Calculated properties

Compound  Space group  Case  observed  Functional  Theoretical largest energy gap near the Fermi level [eV]  Theoretical HOMO-LUMO energy gap ΔE$_{HL}$ [eV]
AlOCl  Pmmn  -  -  HSE06@PBE  7.275  7.275
fergusonite YNbO4  C2/c  N substituting for O (4-fold site), 12.5% N  undoped YNbO4 (C2/c): band gap 4.1 eV (powder, absorption edge and luminescence excitation)  revTPSS  2.067  0.653
Ga5PAs4  Cm  neutral As vacancy (site 1 of 4), 30-atom cell  undoped GaP0.2As0.8 (alloy, F-43m): band gap 1.65 eV (300 K, direct, electroreflectance)  HSE  0.829  0.000
Cd3S2Se  P3m1  -  -  HSE06@PBE  1.643  1.643
ordered Sn$_{0.5}$Ge$_{0.25}$Si$_{0.25}$O$_{2}$  C2, no. 5  neutral silicon antisite on the tin site (Si$_{\mathrm{Sn}}$), 24-atom supercell  -  HSE06@PBE  4.744  4.744
ordered Ge$_{0.375}$Si$_{0.625}$  R3m, no. 160  -  -  GFN1-xTB (tight binding)  0.292  0.292
ordered ZnGe$_{0.5}$Si$_{0.5}$N$_{2}$  Pc, no. 7  neutral germanium antisite on the zinc site (Ge$_{\mathrm{Zn}}$) (site 2 of 2), 32-atom supercell  -  GGA-PBEsol  1.561  0.991
Al$_{3}$AsSb$_{2}$  Cm, no. 8  neutral antimony-site vacancy (V$_{\mathrm{Sb}}$), 30-atom supercell  -  r²SCAN  0.743  0.000